r2SCAN+U gives Ca15Cu16MgO32 (No. 139) a volume per atom of 11.6 Å³/atom.
r2SCAN0 predicts that Ba7YAl16O32 (No. 1) has a volume per atom of 14.5 Å³/atom.
DFT (r2SCAN) predicts that ZnHfO3 (No. 167) has a volume per atom of 11.8 Å³/atom.
r2SCAN+rVV10 gives Sr3Sn4Sb (No. 140) a volume per atom of 31.5 Å³/atom.
DFT (r2SCAN) gives GeSi7O16 (No. 71) a volume per atom of 8.0 Å³/atom.
DFT (r2SCAN) predicts that Nb32AsN24 (No. 123) (spin polarisation off) has a volume per atom of 12.0 Å³/atom.
DFT (r2SCAN) gives Ca7SiN6 (No. 60) a volume per atom of 15.2 Å³/atom.
r2SCANh gives In2V2O7 (C2/m) a volume per atom of 13.2 Å³/atom.
DFT (r2SCAN) gives BaCuN (C2/c) a volume per atom of 20.6 Å³/atom. Experiment gives it a volume of 20.67 Å³/atom (diffraction).
DFT (r2SCAN) gives BaPtSn (Pnma) a volume per atom of 26.4 Å³/atom.
DFT (r2SCAN) predicts that NbMo (No. 221) (spin polarisation off) has a volume per atom of 16.7 Å³/atom.
r2SCAN+D4 predicts that GeAsSe (No. 52) has a volume per atom of 25.9 Å³/atom. Experiment gives it a volume of 24.94 Å³/atom (diffraction).